Simulation summary

SCAN predicts that TaP (space group I41md) has a theoretical E<sub>gap</sub> of 0.0 eV. Experimentally, it has a band gap of 0 eV (metallic, no gap).
DFT-HSE06 gives Pb3Zn3S4Te2 (space group P3m1) a theoretical E<sub>gap</sub> of 0.6 eV.
PBEsol+DMFT gives the tantalum iron antimonide Ta<sub>6</sub>FeSb<sub>2</sub> (space group P-62m, No. 189) a theoretical E<sub>gap</sub> of 0.0 eV.
CAM-B3LYP gives the barium uranium cadmium oxide Ba<sub>2</sub>UCdO<sub>6</sub> (space group Fm-3m, No. 225) a theoretical E<sub>gap</sub> of 7.1 eV.
HSEsol gives the francium sodium silver sulfide Fr<sub>4</sub>NaAg<sub>3</sub>S<sub>4</sub> (space group C2/m, No. 12) (under 2 GPa pressure) a theoretical E<sub>gap</sub> of 2.6 eV.
DFT-r2SCAN predicts that MnCo3Al2 (space group P-3m1) (+3% uniaxial strain along [0001]) has a theoretical E<sub>gap</sub> of 0.0 eV.
DFT-PBEsol gives the barium copper germanide BaCu<sub>2</sub>Ge (space group P6<sub>3</sub>/mmc, No. 194) a theoretical E<sub>gap</sub> of 0.0 eV.
MS-PBEl gives the Pd-Au compound PdAu<sub>6</sub> (space group R-3m, No. 166) a theoretical E<sub>gap</sub> of 0.0 eV.
optB88-vdW predicts that TaI3Br (space group C2/m) has a theoretical E<sub>gap</sub> of 0.4 eV.
HISS gives the titanium cobalt selenide Ti<sub>4</sub>CoSe<sub>8</sub> (space group C2/m, No. 12) a theoretical E<sub>gap</sub> of 0.0 eV.
DD-RSH-CAM predicts that Ag<sub>2</sub>AsOF<sub>5</sub> (space group Imm2, No. 44) (biaxially strained by -2% in the (001) plane) has a theoretical E<sub>gap</sub> of 6.4 eV.
vdW-DF3-opt1 gives SiH<sub>3</sub>F<sub>2</sub>NOS (space group P-1, No. 2) (under 0.5 GPa pressure) a theoretical E<sub>gap</sub> of 5.5 eV.